Computed values

Task: estimate the r2SCAN meta-GGA result for tetragonal SiS2 (I-42d, #122).
Answer: computed energy band gap 3.5 eV

Task: estimate the HSE06 hybrid DFT result for trigonal Ge3Te2Se (P-3m1, #164).
Answer: computed energy band gap 0.4 eV

Task: estimate the DD-RSH-CAM with spin-orbit coupling result for monoclinic La2Si2O7 (P21/c, #14).
Answer: computed energy band gap 8.2 eV

Task: estimate the DFT (PBEsol) result for Ta3VC4 (Pm-3m).
Answer: computed energy band gap 0.0 eV

Task: estimate the r2SCAN meta-GGA result for cubic LiTiAl6 (Fm-3m, #225).
Answer: computed energy band gap 0.0 eV

Task: estimate the r2SCAN meta-GGA result for Y2Ge (Cmcm).
Answer: computed energy band gap 0.0 eV

Task: estimate the r2SCAN meta-GGA result for trigonal Ti6Ga2O (P-3m1, #164).
Answer: computed energy band gap 0.0 eV

Task: estimate the DD-RSH-CAM with spin-orbit coupling result for BaSc2Te4 (Pnma).
Answer: computed energy band gap 1.0 eV

Experimentally, ZnSiAs2 (I-42d) has a band gap of 1.7 eV.
Q: What does HSE06 hybrid DFT give for chalcopyrite ZnSiAs2?
A: The computed energy band gap is 1.8 eV.

Q: What does HSE06 hybrid DFT give for brenkite (Ca2(CO3)F2)?
A: The computed energy band gap is 7.5 eV.

Experimentally, Bi4Ge3O12 (I-43d) has a band gap of 4.1 eV (eulytite, 298 K, approximate).
Task: estimate the r2SCAN meta-GGA result for eulytite-type Bi4Ge3O12.
Answer: computed energy band gap 4.2 eV

Task: estimate the HSE06 hybrid DFT result for tetragonal CdZnGe2P4 (I-4, #82).
Answer: computed energy band gap 1.9 eV

Q: What does r2SCAN meta-GGA give for Ti3C2 MXene (P63/mmc)?
A: The computed energy band gap is 0.0 eV.

Q: What does r2SCAN meta-GGA give for Zr2SnC MAX phase?
A: The computed energy band gap is 0.0 eV.

Q: What does r2SCAN meta-GGA give for orthorhombic LaY2Au3 (Cmmm, #65)?
A: The computed energy band gap is 0.0 eV.

Task: estimate the QSGW result for PbAl2O4 (Ama2).
Answer: computed energy band gap 7.5 eV

Q: What does HSE06 hybrid DFT give for Ba3ZnNb2O9 (P-3m1)?
A: The computed energy band gap is 4.3 eV.

Experiment gives Al2O3 (C2/m) a band gap of 7.4 eV (θ).
Task: estimate the an optimally tuned hybrid result for theta-Al2O3 (C2/m, #12).
Answer: computed energy band gap 8.4 eV

Task: estimate the QSGW result for orthorhombic In2AlN3 (Cmc21, #36).
Answer: computed energy band gap 2.9 eV

Q: What does r2SCAN meta-GGA give for double perovskite Ba2YSbO6?
A: The computed energy band gap is 4.8 eV.

Q: What does HSE06 hybrid DFT give for trigonal BaMg5Bi4 (P-3m1, #164) (remark: without spin-orbit coupling)?
A: The computed energy band gap is 0.6 eV.

Q: What does HSE06 hybrid DFT give for Cs2GeO2Se (P21/m)?
A: The computed energy band gap is 3.3 eV.

Q: What does HSE06 hybrid DFT give for orthorhombic Ca4N2S (Cmcm, #63)?
A: The computed energy band gap is 1.9 eV.

Q: What does HSE06 hybrid DFT give for La2ZrO5 (Pnma)?
A: The computed energy band gap is 5.5 eV.